Task: estimate the r2SCAN result for the Sn2Co(112) surface (I4/mcm, no. 140).
Answer: electron work function 4.44 eV

Task: estimate the r2SCAN+rVV10 result for the TeS4O14(11-1) surface (P21/c, no. 14).
Answer: surface energy 0.19 J m-2

Task: estimate the PBEsol result for the (112) surface of Ca2In (Pnma).
Answer: surface energy 0.72 J m-2

Task: estimate the r2SCAN+rVV10 result for the Cd11WAs24(111) surface (C222, no. 21) (remark: perhaps lowered by a distortion).
Answer: surface energy 0.62 J m-2

Q: What does r2SCAN, against HSE06's band edges give for P on Si's site in SiN2 (Pa-3)?
A: The position of the defect's donor level below E_CBM is 1.81 eV, the acceptor ionization energy ΔEA from the valence band edge is 4.92 eV and the ionisation energy of the defect's deepest level with respect to the closer band edge is 1.81 eV.

Q: What does r2SCAN give for the Ga2Li2TeSe3(11-1) surface (C2, no. 5)?
A: The surface energy is 0.41 J m-2.

Task: estimate the G0W0 from r2SCAN result for Li2KSbS4 (I-42m, no. 121).
Answer: calculated G0W0 band gap 4.10 eV

Task: estimate the PBEsol result for La5BaTe8 (I-4, no. 82).
Answer: volumetric mass density 6.91 g cm⁻³, signed distance to the hull of all other phases (positive above) 3 meV per atom and D(EF) 0.63 per eV per atom

Q: What does RPBE give for the Sn23Fe6(111) surface (Fm-3m, no. 225)?
A: The COOH adsorption energy (RPBE) is -0.11 eV.

Task: estimate the r2SCAN result for the (01-15) surface of Sr2Ca2Al15 (R-3m).
Answer: surface energy 0.64 J m-2

Q: What does RPBE give for the Al8Ag(301) surface (I4/mmm, no. 139) (slab: large)?
A: The DFT-RPBE adsorption energy E_ads of O is -1.681 eV.

Q: What does G0W0 with spin-orbit coupling give for AlGaAg2Se4 (I-4, no. 82)?
A: The calculated band gap is 2.01 eV.

Q: What does r2SCAN give for Pt7Fe3 (P4/mmm, no. 123)?
A: The magnetic moment per atom is 0.00 μ_B/atom.

Task: estimate the PET-MAD, by classical dynamics at 300 K result for AlZnNi3Ca (P-62m, no. 189) (temperature: 800).
Answer: linear thermal expansivity at 300 K by molecular dynamics using a universal machine-learned force field 14.5 ×10⁻⁶ K⁻¹

Task: estimate the RPBE result for the BiSn(101) surface (I-4m2, no. 119) (remark: perhaps lowered by a distortion).
Answer: surface energy 0.19 J m-2

Q: What does r2SCAN+U ΔSCF, scaled to measurement give for Ca3Al3SbSi2O14 (P321)?
A: The estimated E_abs (Ce³⁺, lowest 4f→5d) is 3.64 eV.

Task: estimate the r2SCAN result for the neutral point defect v_N in V2TiN (I4/mmm, no. 139).
Answer: change in net magnetic moment per vacancy 1.24 Bohr magnetons

Q: What does r2SCAN give for ScLaGe3 (P63/mmc, no. 194)?
A: The maximum on-site magnetic moment is 0.16 Bohr magnetons, the magnetization is 0.04 T, the modulus of the electron spin polarization P(EF) is 18 % and the E(lowest non-FM order) − E(FM) is 9 meV per magnetic atom.

Q: What does r2SCAN give for the Zn2Pd5As(120) surface (Pbam, no. 55)?
A: The electron work function is 4.59 eV.

Task: estimate the r2SCAN result for the Mo2TiB2(100) surface (P4/mbm, no. 127).
Answer: surface energy 3.57 J m-2

Task: estimate the a hydrogen-like model (on r2SCAN's band mass) result for the point defect Po_Bi in anti-K2NiF4-type Bi2Ca4O (remark: a hydrogen-like estimate).
Answer: distance of the deepest charge transition level from the closer band edge, calculated with HSE06 0.00 eV and dopant donor level below the CBM (HSE06) 0.00 eV

Q: What does band alignment (HSE06, as a correction to r2SCAN) give for the (111) surface of BaSrMgTeO6 (F-43m) (remark: from the mean of two faces 0.5 eV apart; about 2.2 eV more on a face of like energy)?
A: The Ev(cubic SiC) − Ev at the HSE06 level is -1.47 eV and the minimum band offset relative to cubic SiC at the most stable surface (HSE06) is -1.47 eV.

Q: What does r2SCAN give for the Tc2TiSb(210) surface (Fm-3m, no. 225)?
A: The electron work function is 4.16 eV.

Q: What does r2SCAN give for the D03 WTa3(210) surface?
A: The electron work function is 4.11 eV.

Q: What does r2SCAN give for β-MoB?
A: The volumetric mass density is 8.61 g cm⁻³, the signed distance to the hull of all other phases (positive above) is 12 meV per atom, the E_coh is 6.42 eV atom⁻¹ and the D(EF) is 0.43 per eV per atom.
Experiment gives MoB (Cmcm) a density of 8.4 g/cm³ (β).

Task: estimate the r2SCAN+rVV10 result for pyrochlore Ir2In2O7.
Answer: volumetric mass density 9.71 g cm⁻³, signed distance to the hull of all other phases (positive above) 38 meV per atom, E_coh 5.04 eV atom⁻¹ and D(EF) 0.37 per eV per atom

Q: What does G0W0 from r2SCAN give for CdGeP2 chalcopyrite?
A: The calculated G0W0 band gap is 1.72 eV.
As measured, it has a band gap of 1.72 eV (chalcopyrite).

Q: What does the study of a defect (r2SCAN+rVV10, against HSE06's band edges, with one trapped carrier's self-interaction removed) give for the point defect Li_Mg in AlMg2AgTe4 (I-42m, no. 121)?
A: The ΔEf of the defect at midgap under optimal growth conditions for its formation is -0.01 eV.

Q: What does an optimally tuned hybrid with spin-orbit coupling give for Nb4Ag2O11 (Cc, no. 9)?
A: The calculated band gap is 4.90 eV.
In experiments on Nb4Ag2O11 (R3c), the band gap is 3.1 eV.

Task: estimate the r2SCAN result for KLuGe2O6 (C2/c).
Answer: shear modulus 48 GPa and Young's modulus (Y) 123 GPa

Q: What does r2SCAN give for Y2Ge (Pnma, no. 62)?
A: The calculated band gap is 0.00 eV.

Q: What does r2SCAN+rVV10 give for MgHg3Te4 (I-42m)?
A: The ΔEf is -0.36 eV atom⁻¹.